First-principles data

Hf3ZrC3O [Pmmm] by GGA-PBE => calculated band-gap energy 0.00 eV
RbAgO [P4/nmm, No. 129], on the lattice of RbKO by GGA-PBEsol => calculated band-gap energy 0.42 eV
Pt$_{3}$PdSi$_{4}$ [Pm, No. 6], +1% uniaxial strain along [100] by GGA-PBE => calculated band-gap energy 0.00 eV
ordered Mg$_{0.25}$Zn$_{0.75}$Te [I$\bar{4}$2m, No. 121] by GGA-PBEsol => calculated band-gap energy 1.41 eV [observed: Mg0.25Zn0.75Te (alloy, F-43m): band gap = 2.4 eV (UV-vis-NIR transmittance)]
ordered Zr$_{0.25}$Hf$_{0.75}$O$_{2}$ [I$\bar{4}$2d, No. 122] by GGA-PBE => calculated band-gap energy 4.31 eV
ordered AlP$_{0.5}$As$_{0.5}$ [R3m, No. 160], +1.5% uniaxial strain along [11-20], other dimensions held by PBE+D4 => calculated band-gap energy 1.36 eV
β-NaFeO2-type magnesium silicon nitride, +2% biaxial strain in the (010) plane by HSE06+D4 => calculated band-gap energy 5.28 eV [observed: unstrained MgSiN2 (wurtzite-type superstructure, orthorhombic, Pna21): band gap = 5.6 eV (powder, X-ray absorption and emission spectroscopy)]
InGa2Al2As5 [Cm] by HSE06@PBE => calculated band-gap energy 1.19 eV
YAlSe$_{3}$ [R32, No. 155], -2% biaxial strain in the (0001) plane by GGA-PBEsol => calculated band-gap energy 0.99 eV
Cu$_{2}$In$_{2}$S$_{3}$Se [C2, No. 5] by r2SCANh+D4 => calculated band-gap energy 0.94 eV [observed: CuInS1.5Se0.5 (alloy, I-42d): band gap = 1.3 eV (film, spray pyrolysis)]
AsF$_{5}$ (arsenic pentafluoride) [I4/m, No. 87], +1% biaxial strain in the (001) plane, other dimensions held by GLLB-SC => calculated band-gap energy 6.57 eV
ScYGaN$_{3}$ [C2/c, No. 15] by HSEsol => calculated band-gap energy 1.96 eV
ordered Sn$_{0.25}$Ge$_{0.75}$O$_{2}$ [Immm, No. 71], +2.4% uniaxial strain along [010], other dimensions held by HSE06@PBE => calculated band-gap energy 2.72 eV
Cs3Cl2Br [P-6m2] by PBE+D3(BJ) => calculated band-gap energy 4.56 eV
Mo2S3Se [Pmm2], +3.6% biaxial strain in the (010) plane, other dimensions held by GFN1-xTB (tight binding) (remark: doubtful: it relaxed to a cell whose proportions differ from the given one's by over 8%) => calculated band-gap energy 0.33 eV [observed: Mo2S3Se (alloy, P63/mmc): optical gap = 1.79 eV (1 layer, photoluminescence)]
ordered Hf$_{0.5}$Zr$_{0.5}$O$_{2}$ [Cmmm, No. 65], +3% uniaxial strain along [001], other dimensions held by GGA-PBE => calculated band-gap energy 3.52 eV
AgGaSeTe [P3m1], on the lattice of InGaSeTe by DFT-LDA => calculated band-gap energy 0.00 eV
ordered Si$_{0.5}$Ge$_{0.5}$ [P3m1, No. 156] by GGA-PBEsol => calculated band-gap energy 0.31 eV [observed: Si0.5Ge0.5 (alloy, amorphous): optical gap = 1.45 eV (film, hydrogenated a-Si,Ge:H, about 50 at.% Ge, glow discharge, Tauc plot)]
Ti$_{2}$Nb$_{3}$WN$_{6}$ [P3m1, No. 156] by GGA-PBEsol => calculated band-gap energy 0.00 eV
AlP (aluminum phosphide) [P6$_{3}$mc, No. 186], on the lattice of AlAs by GW (G₀W₀@PBE) => calculated band-gap energy 2.81 eV [observed: unstrained AlP (zincblende, F-43m): band gap = 2.45 eV (298 K, indirect)]
InAuO [Cmme], at 6 GPa by r²SCAN => calculated band-gap energy 0.00 eV
alpha-Bi$_{2}$SeO$_{5}$ by HSE06@PBE => calculated band-gap energy 3.93 eV
WMoSe$_{2}$Te$_{2}$ [P3m1, No. 156], +2.25% biaxial strain in the (0001) plane, other dimensions held by HSE06@PBE (remark: doubtful: the step to a band edge, which was taken from another method's bands, may not hold here) => calculated band-gap energy 0.72 eV
LiAsCr4O8 [I-4m2], +1% biaxial strain in the (001) plane by vdW-DF => calculated band-gap energy 0.87 eV
Ru4GeSi3 [R3], +2% biaxial strain in the (0001) plane by GW (G₀W₀@PBE) (remark: doubtful: the step to a band edge, which was taken from another method's bands, may not hold here) => calculated band-gap energy 0.26 eV
BiSb3SeTe5 [R3m], +1.5% uniaxial strain along [1-100] by RPBE+D3 (remark: doubtful: the gap is so narrow that the bands may be crossed or inverted) => calculated band-gap energy 0.09 eV
LaLuO$_{3}$ (lanthanum lutetium oxide) [P3m1, No. 156] by GW (G₀W₀@PBE) (remark: doubtful: a single step from semilocal orbitals may not be sound here) => calculated band-gap energy 5.33 eV [observed: LaLuO3 (Pnma): optical gap = 5.6 eV (at an unstated temperature, on a single crystal)]
Li$_{4}$AgF$_{5}$ [C2/m, No. 12], +1.5% biaxial strain in the (001) plane by GGA-PBEsol => calculated band-gap energy 2.72 eV
Sr$_{3}$HfTiO$_{7}$ [I4mm, No. 107], +2.4% biaxial strain in the (001) plane, other dimensions held by mBJ => calculated band-gap energy 2.75 eV
NaNbO3 [Pm-3m] by PBE0@PBE => calculated band-gap energy 4.20 eV [observed: band gap = 3.29 eV (cubic perovskite)]
CoZnO2 [P3m1], no spin by r²SCAN => calculated band-gap energy 0.00 eV
BaCO3 [R-3c] by GGA-PBEsol => calculated band-gap energy 4.34 eV